r2SCAN meta-GGA predicts that orthorhombic Ba₂CdAs₂ (space group Ibam) (+1.5% [001]/[010] shear strain) has a theoretical band gap E_g of 1.00 eV. HSE06+D3 gives monoclinic As₂Se₃ (space group C2/m) (ε_[010] = +1%, uniaxial) a theoretical band gap E_g of 1.02 eV. Experimentally, unstrained As2Se3 (amorphous) has an optical gap of 1.73 eV (300 K, bulk glass). HISS predicts that trigonal LiHf₂Cl₆ (space group P3̄1m) (at 0.5 GPa) has a theoretical band gap E_g of 0.00 eV. HSE06 hybrid DFT gives Ag2HgGeSe2Te2 (space group P1) a theoretical band gap E_g of 0.40 eV. r2SCAN meta-GGA gives trigonal GaIn₃N₃As (space group P3m1) a theoretical band gap E_g of 0.00 eV. DFT (PBEsol) predicts that monoclinic MgVF₆ (space group C2/m) (+2% equibiaxial strain in (100)) (remark: doubtful: the gap is so narrow that the bands may be crossed or inverted) has a theoretical band gap E_g of 0.03 eV. DFT (PBEsol) gives orthorhombic Cu₂CoI₄ (space group Fmm2) (+1.5% equibiaxial strain in (001)) a theoretical band gap E_g of 0.28 eV. DD-r2SCANH gives rhombohedral BiAlO₃ (space group R3c) a theoretical band gap E_g of 4.59 eV. LAK predicts that Mg5VO6 (space group C2/m) has a theoretical band gap E_g of 2.12 eV. HSE06 hybrid DFT gives a two-dimensional structure of PbFI (uniaxial ΔL/L_0 = +2% along the in-plane direction orthogonal to a shortest lattice vector) a theoretical band gap E_g of 3.14 eV. r2SCAN meta-GGA gives tetragonal ZrIr₂SiGe (space group I4mm) a theoretical band gap E_g of 0.00 eV. MS2 gives hexagonal Ca₃Ag₃SbP₂ (space group P6̄) a theoretical band gap E_g of 0.00 eV. DFT (PBEsol) gives monoclinic Cd₃Hg₂ZnTe₆ (space group Cm) (+3% biaxial strain in (001), no Poisson relaxation) (remark: doubtful: the gap is so narrow that the bands may be crossed or inverted) a theoretical band gap E_g of 0.03 eV. r2SCAN+D3(BJ) gives WMoSSe3 (space group Pm) (-1.6% uniaxial strain along [010]) a theoretical band gap E_g of 1.00 eV. WC predicts that trigonal Sr₂SH₂ (space group P3̄m1) (+6.75% [11̄00]/[0001] shear strain) has a theoretical band gap E_g of 1.66 eV. HISS gives tetragonal ZnSnSb₂ (space group I4̄2d) (ε_[110] = +1.6%, uniaxial) a theoretical band gap E_g of 0.80 eV. In experiments on unstrained ZnSnSb2 (I-42d), the band gap is 0.4 eV.